Simulation summary

At the DFT (PBE) level, orthorhombic SmMnB3Si in No. 55 shows a cell volume per atom of 11.7 Å3/atom. At the DFT (PBE) level, CdS in R3m shows a cell volume per atom of 26.1 Å3/atom. As measured, CdS (F-43m) has a volume of 24.81 Å³/atom (diffraction).